Simulation summary

Within DFT-r2SCAN, Ag substituting for Pt in MgPt2Ga (P4/mmm) (1 in 16) is found to have a substitution energy of 1.71 eV.
A Ru-on-Mg substitution in magnesium metasilicate ilmenite (substitution level 1/14) was studied in MACE-MPA-0 (machine-learned potential), where its substitution energy equals 6.45 eV.
Within DFT-HSE06, the (110) face of LaYNiCu (F-43m, No. 216) (d_slab = 9.8 Å) (remark: doubtful: it includes the strain energy of another functional's geometry) is found to have a surface energy of 0.78 J/m².
thorium disulphide (Fm-3m, No. 225) was studied in PBEsol+SOC, where its volume equals 23.9 Å³ per atom. Experiment gives ThS2 (Pnma) a volume of 22.25 Å³/atom (diffraction).
Pb4STe3 (C2/m) was studied in DFT-r2SCAN, where its volume equals 32.6 Å³ per atom.
The (100) face of CaAuIn (Pnma, No. 62) (d_slab = 3.6 Å) was studied in WC (remark: doubtful), where its density of states within about 0.2 eV of the Fermi level equals 0.510 states/eV per atom.
Within r2SCAN+rVV10, Ru2NiAl3 (P4/mmm, No. 123) is found to have a formation energy of -0.72 eV per atom.
Within BEEF-vdW, a Mn-on-Cu substitution (site 2 of 3) in Y6PdCu5 (Cmmm, No. 65) (substitution level 1/15) (remark: doubtful: it includes the strain energy of another functional's geometry) is found to have a substitution energy of 1.03 eV.
Within DFT-HSE06, a Ca-on-K substitution (7-fold site) in K2HSBr (P2_1/m, No. 11) (substitution level 1/12) is found to have a theoretical widest gap near the Fermi level of 4.317 eV and a theoretical gap between filled and empty levels of 0.000 eV.
Within DFT-r2SCAN, MoNi5 (P-62m, No. 189) is found to have a lattice constant a of 4.363 Å and a lattice constant c of 4.067 Å.
Within DFT-r2SCAN, the (101) face of Zr2Nb2Pd (I4/mmm, No. 139) (d_slab = 13.1 Å) is found to have a density of states within about 0.2 eV of the Fermi level of 0.950 states/eV per atom.
Within DFT-HSE06, the (010) face of CdZn4Te5 (Cm, No. 8) (d_slab = 4.3 Å) is found to have an electron affinity of 2.80 eV.
YPd3Ga4 (P4/mmm) was studied in r2SCAN+SOC, where its formation energy equals -0.64 eV per atom.
Within HSE12, the (100) face of LaPdAuGe2 (P4/nmm, No. 129) (d_slab = 4.4 Å) is found to have a theoretical band gap of 0.00 eV.
Within DFT-PBEsol, the (100) face of ScFe4As2 (P4_2/mnm, No. 136) (d_slab = 6.9 Å) is found to have a density of states within about 0.2 eV of the Fermi level of 0.855 states/eV per atom, a spin polarisation near the Fermi level of 3.30 % and a largest spin moment on one atom of 2.398 μB.
The (100) face of stannite Cu2HgGeTe4 (I-42m, No. 121) (d_slab = 6.1 Å) was studied in HSEsol+SOC, where its ionization energy equals 5.36 eV.
A neutral Zr vacancy in ZrTi3C2 (P-3m1) (36-atom cell, from the pure elements) was studied in DFT-HSE06 (remark: doubtful: it includes the strain energy of another functional's geometry), where its formation energy equals 5.03 eV.
Sc6InN7 (R-3, No. 148) was studied in DFT-PBEsol, where its theoretical widest gap near the Fermi level equals 0.614 eV and its theoretical gap between filled and empty levels equals 0.614 eV.
Sb substituting for Ge in Sr2Rh5Ge4 (Fmmm) (1 in 12) was studied in r2SCAN+SOC, where its density of states within about 0.4 eV of the Fermi level equals 0.362 states/eV per atom.
The (100) face of CaMgGe (P4/nmm, No. 129) (d_slab = 13.1 Å) was studied in DFT-r2SCAN, where its surface energy equals 0.95 J/m².
An I-on-Se substitution in Hg4SSe2Te (Pmm2, No. 25) (substitution level 1/8) was studied in DFT-PBEsol, where its theoretical gap between filled and empty levels equals 0.000 eV.
Within HSE06+D3(BJ), a sheet of SbVS4 (C2/m) (2 layers) is found to have a largest spin moment on one atom of 1.768 μB.
Within optPBE-vdW, a Pd-on-Zn substitution in cubic zinc dioxide (substitution level 1/16) is found to have a substitution energy of 2.82 eV.
Within DFT-PBEsol, the (010) surface of Ba6O5F (C2/m) (5.8 Å film) is found to have a surface energy of 1.13 J/m².